Computed values

With r2SCANh, we obtain for Ca4ZnO5 (I4) a heat of formation of -2.8 eV per atom.
Calculations on the (01-12) surface plane of Pb$_{2}$SrTeSe$_{2}$ (P-3m1) with r2SCAN+rVV10 yield a surface energy σ of 0.4 J/m^2.
With the study of a defect (r2SCAN, against HSE06's band edges), we obtain for an interstitial H atom (H$_{i}$) in AlGaCu$_{2}$Te$_{4}$ (I-4) a defect formation energy for a midgap Fermi level, minimized over the allowed atomic chemical potentials of 1.85 eV.
Calculations on Ac$_{2}$O$_{2}$CN$_{2}$ (Cmce) with r2SCAN yield a calculated density of 7.64 g/cc, a formation energy ΔE$_{cp}$ relative to the most competing phases of -63 meV per atom and an atomization energy per atom of 6.57 eV per atom.
Calculations on Ag$_{6}$Pt$_{4}$F (P2/m) with PBEsol yield a bulk elastic modulus of 137 GPa.
Calculations on the (01-12) surface plane of Hf$_{15}$PdZn$_{16}$O$_{48}$ (R3) with r2SCAN (remark: may be polar) yield a surface energy σ of 1.5 J/m^2.
With r2SCAN, we obtain for WAlB (I41/amd) a calculated density of 10.63 g/cc, a formation energy ΔE$_{cp}$ relative to the most competing phases of 5 meV per atom, an atomization energy per atom of 6.24 eV per atom and a DOS at the Fermi level of 0.18 per eV per atom.
With r2SCAN, we obtain for Al$_{4}$Pd$_{3}$Ge (R3m) a calculated density of 6.32 g/cc, a formation energy ΔE$_{cp}$ relative to the most competing phases of 81 meV per atom, an atomization energy per atom of 4.47 eV per atom and a DOS at the Fermi level of 0.25 per eV per atom.
With HSE06, we obtain for RbClO$_{4}$ (P2$_{1}$/m) a calculated smallest direct band-gap energy E$_{g}$,dir of 7.99 eV.
Calculations on the (0001) surface plane of Sn$_{4}$InNi$_{3}$Sb (P3m1) with r2SCAN yield a H adsorption energy (r2SCAN) of 0.05 eV, an E$_{ads}$ of CO (r2SCAN) of -0.89 eV and a ΔE(H*) − ΔE(CO*) computed with r2SCAN of 0.95 eV.
With r2SCAN, we obtain for Al$_{7}$Ag$_{2}$Y$_{3}$ (R-3m) a bulk elastic modulus of 92 GPa.
Calculations on Hf2CBi2 (R-3m) with vdW-DF-cx yield a calculated band gap of 0.0 eV.
Calculations on Ni2PdGe2 (Cmcm) with r2SCAN yield a magnetization M of 0.0 μB/atom.
With r2SCAN+U, we obtain for a neutral vacant O site (VO) in Co$_{2}$Y$_{2}$CaSi$_{3}$O$_{12}$ (I4$_{1}$/acd) (at the O-rich extreme) a defect formation energy of 6.2 eV.
With r2SCAN, we obtain for monoclinic HfO$_{2}$ a modulus of rigidity (G) of 103 GPa and a Young modulus of 265 GPa. When it is measured, the shear modulus is 109.2 GPa (powder, sonic resonance at room temperature) and the Young's modulus is 240 GPa (monoclinic, 298 K).
With PBEsol, we obtain for the (101) surface plane of Zr$_{2}$N (I4$_{1}$/amd) a WF of 2.9 eV.
Calculations on CaGe2O5 (Pbam) with HSE06 yield a N$_{v}$*K* (electrons, HSE06) of 1, a HSE06 conduction-band effective mass in the light-mass direction of 0.32 m_e, a largest principal electron effective mass (HSE06) of 0.36 m_e, a minimum vertical separation between the two lowest conduction bands near the CBM (HSE06) of 2.17 eV, an assured Fermi surface complexity factor for electrons from HSE06 of 1 and an assured HSE06 electron DOS effective mass of 0.33 m_e.
Calculations on AuW$_{2}$Ti (P4/nmm) (without spin polarization) with r2SCAN yield a mean atomic volume of 16 Å³/atom.
With r2SCAN, we obtain for GdCaO$_{2}$ (R-3m) a mean atomic volume of 14 Å³/atom.
With r2SCAN, we obtain for Au$_{2}$Pt$_{4}$Ni$_{4}$Fe (R-3m) a heat of formation of -0.1 eV per atom.
With r2SCAN, we obtain for Bi$_{2}$Zr$_{2}$N (P-3m1) a modulus of rigidity (G) of 21 GPa and a Young modulus of 54 GPa.
With r2SCAN+rVV10, we obtain for the (111) surface plane of Zn$_{3}$Hf$_{3}$N (Fd-3m) a surface energy σ of 2.2 J/m^2.
With PBEsol, we obtain for Ni$_{6}$NbZr (Cmmm) a magnetization M of 0.0 μB/atom.
Calculations on Sn$_{5}$Pb$_{5}$Se$_{9}$S (Cm) with vdW-DF3-opt2 yield an exfoliation energy normalised by in-plane area of 31.2 meV Å⁻².